formula	space group	functional	atomic volume [Å³/atom]	experimental value
rhombohedral LiCoO2 (lithium cobalt oxide)	R-3m	r2SCAN+U	10	-
trigonal SiAsH	P3m1	r2SCAN+rVV10	19	-
monoclinic RbH2IBr2	Cm	r2SCAN+rVV10	30	-
orthorhombic Cu3In7Sn2S16	Pmm2	r2SCAN	21	-
hexagonal Pt3TlB2	P6/mmm	PBEsol	15	-
orthorhombic Rb2AgCl	Cmcm	r2SCAN	39	-
cubic ReC (rhenium monocarbide)	Pm-3m	PBE	12	-
tetragonal Ca2AsH	P4/nmm	HSE06	20	-
rhombohedral Cs2PbSnF6	R3	r2SCAN+rVV10	21	-
monoclinic LiBr(ClO2)	C2/m	r2SCAN+D4	20	-
hexagonal Na3CuSn2S6	P6_3	r2SCAN	21	-
tetragonal Sr2BeWN4	I-4	r2SCAN	14	-
hexagonal LuReC2	P6_3/mmc	r2SCAN	11	-
NbIrSi	Pnma	r2SCAN	15	volume = 14.76 Å³/atom (diffraction)
Cs3BaHTe2	I4mm	r2SCAN	42	-
monoclinic SrCrF8	P2/m	r2SCAN+rVV10	15	-